compound	symmetry	case	functional	remark	theoretical least direct gap [eV]	experimental value
Li(H2SeO3)(HSeO3)	Pc, #7	-	DFT-PBE	-	4.35	optical gap 4.9 eV (single crystal, 298 K, approximate value, optical absorption edge)
spinel CdIn2O4	Fd-3m, #227	using the r²SCAN-relaxed structure	QSGW with the vertex	-	3.84	-
Tl4PbTe3	I4/mcm, #140	geometry optimized at the r²SCAN+rVV10 level	PBE0	-	0.90	band gap 0.19 eV (tetragonal, single crystal, ellipsometry / UV-vis diffuse reflectance)
α-BaZn2As2	Pnma	-	PBE0	-	1.42	-
chiolite Na5Al3F14	-	-	r2SCAN0	-	10.65	-
Cs2CuCl4	Pnma	-	RPBE	-	0.55	-
ZnB12O14(OH)10	P21/c, #14	geometry optimized at the r²SCAN+rVV10 level	r2SCAN0	-	9.02	-
stolzite (PbWO4)	-	using the r²SCAN-relaxed structure	QSGW	-	5.91	band gap 4.7 eV (thermoluminescence and photocurrent)
SiS2-type BeCl2	-	-	B3LYP	it relaxed far from the starting structure	7.94	-
fluorite-type SrCl2	Fm-3m, #225	-	AM05	-	5.50	band gap 7.5 eV (Cl K and L2)
CaZn2P2	P-3m1	-	DFT-PBEsol	-	1.01	-
Na3Sn2ClF6	R-3c, #167	-	DFT-PBEsol	-	3.37	-